Computed values

ordered Cd0.2Zn0.8Se(100) surface (I-4m2), 4.1 Å film; PBEsol; ionisation energy: 5.84 eV
Mg6SeS2Te3 (P-62m); r2SCAN+D3(BJ) (remark: doubtful: it includes the strain energy of another functional's geometry); formation enthalpy: -1.25 eV atom⁻¹
CdZn2SSe2(11-20) surface (P3m1), 6.0 Å film; PBEsol; electron affinity χ: 3.89 eV
WSn2 (P6222); LDA; average volume per atom: 18.7 Å^3/atom
Mo (Im-3m), Ta substituting for Mo, 1 in 32; PET-MAD-S 1.6 (machine-learned potential); substitution energy: -0.50 eV
Mg6CdZnO8 (P2/m), neutral H interstitial, 32-atom cell; r²SCAN; total magnetic moment per cell: 0.907 Bohr magnetons; maximum spin magnetic moment on a single atom: 0.165 Bohr magnetons
Ti3Mo4(110) surface (C2/m), 12.7 Å film; PBE; average DOS within approximately ±0.2 eV of the Fermi level: 1.199 states/eV per atom
rhombohedral germanium monoselenide(11-20) surface, 21.5 Å film; LDA; electron affinity χ: 4.48 eV [experimental value: GeSe (Pnma): electron affinity 4.27 eV (ionisation energy less the band gap)]
Al2NP(11-20) surface (R3m), 3.4 Å film; PBE; surface energy γ: 0.39 J/m²
K4Bi2O5 (Amm2); PBE; volumetric mass density: 4.282 g/cm^3; mean nearest-neighbor separation: 2.322 Å; unit-cell parameter a: 6.549 Å; cell parameter along the b axis: 4.092 Å; c-axis length: 18.94 Å; mean bond length at the Bi site for 2-fold coordination: 2.059 Å
HfSnO4(100) surface (Cmmm), 6.8 Å film; LDA; theoretical lowest direct bandgap: 1.755 eV
baddeleyite-type TaNO; LDA; average volume per atom: 10.4 Å^3/atom [experimental value: volume 10.66 Å³/atom (diffraction)]
Sn2GeSeTe2(11-20) surface (P3m1), 6.5 Å film; HSE06@PBE; theoretical E_gap: 0.90 eV
GeS2 (P42/nmc), sheet, 1 layer; PBE+D3; theoretical E_gap: 1.40 eV [experimental value: bulk GeS2 (phase not stated): band gap 3.4 eV]
La2PbSnO6 (R-3); PBE0@PBE; theoretical largest spacing between adjacent energy levels near the Fermi level: 4.468 eV; theoretical HOMO-LUMO gap: 4.468 eV
NiSi2 (P-3m1), (0001) surface, 5.3 Å film; PBEsol; workfunction: 5.20 eV [experimental value: NiSi2 (Fm-3m): work function 5.03 eV]